First-principles data

We ran PET-OMat-S (machine-learned potential) on the (1 1 0) facet of cubic nickel palladium silicide (NiPdSi) in #216 (5.9-Å-thick slab) and found that its E_surf is 1.31 J/m^2.
We ran MACE-MPA-0 (machine-learned potential) on Ga substituting for Be in alpha-quartz BeF2 in P3121 (1 in 9) and found that its ΔE_sub is 4.14 eV.
When a neutral Sn-on-Pt antisite defect (Sn_{Pt}) in trigonal tin platinum telluride (SnPt₂Te₆) in #164 (36-atom cell, chemical potentials of the pure elements) is calculated with GGA-PBE, the formation energy is 1.04 eV.
When the (0 0 1) facet of cubic Ti₂C (8.6-Å-thick slab) is calculated with GGA-PBE, the WF is 3.79 eV.
When Pb substituting for Nb (next to 3 C and 3 N) in TaNb2CN2 in P3m1 (1 in 8) is calculated with revTPSS (remark: doubtful: it includes the strain energy of another functional's geometry), the ΔE_sub is 6.28 eV.
We ran PBEsol+D3(BJ) on a (0001) film of Li₃Bi intermetallic (ca. 8 Å thick, outermost lithium exchanged for silver) and found that its theoretical Eg is 0.00 eV.
We ran PET-OMat-S+D3(BJ) (machine-learned potential) on a Sn-on-As substitution (Sn_{As}) in tetragonal KNa₂AsO₄ in #121 (substituted fraction x = 1/4) and found that its ΔE_sub is 2.66 eV.
We ran DFT-LDA on a Ga-on-Si substitution (Ga_{Si}) (site 2 of 2) in trigonal NbSiC₂ in #156 (x_Ga = 12.5%) (remark: doubtful) and found that its mean dopant–neighbour distance over the 4 closest atoms is 2.046 Å.
When orthorhombic CuBiSCl₂ in #63 is calculated with PBE+D3, the theoretical widest band gap in the vicinity of the Fermi level is 0.664 eV and the theoretical electronic gap between occupied and empty levels is 0.664 eV. Experiment gives it a band gap of 1.44 eV (polycrystal, optical transmission).
We ran SevenNet-0 (machine-learned potential) on the (001) surface of Cd in Fm-3m (9.0 Å film) and found that its E_surf is 0.38 J/m^2. Experimentally, Cd (phase not stated) has a mean surface energy of 0.67 J/m² (573 K).
When the neutral O vacancy (V_{O}) (site 7 of 8) in monoclinic ZrTi₂GeO₈ in #6 (periodic cell with 24 atoms) is calculated with r²SCAN+rVV10, the theoretical widest band gap in the vicinity of the Fermi level is 2.510 eV and the theoretical electronic gap between occupied and empty levels is 1.005 eV.
We ran r²SCAN on Pb2MoO5 in C2/m and found that its harmonic mean of the directional hole effective masses is 1.960 m₀.
We ran PET-OMat-S (machine-learned potential) on the (0 1 0) facet of monoclinic FeCo₂Pt intermetallic in #12 (7.7-Å-thick slab) and found that its E_surf is 2.25 J/m^2.
When trigonal ordered Sn₀.₅Si₀.₅C in #156 is calculated with HSE03, the theoretical widest band gap in the vicinity of the Fermi level is 1.767 eV and the theoretical electronic gap between occupied and empty levels is 1.767 eV.
When ilmenite-type MnGeO₃ is calculated with r²SCAN, the a-axis length is 5.018 Å and the cell parameter along the c axis is 14.37 Å. When it is measured, a = 5.015 Å (ilmenite, high-pressure phase).
We ran rVV10 on In substituting for Ti in 1T-TiSe2 in P-3m1 (1 in 9) and found that its ΔE_sub is 2.98 eV.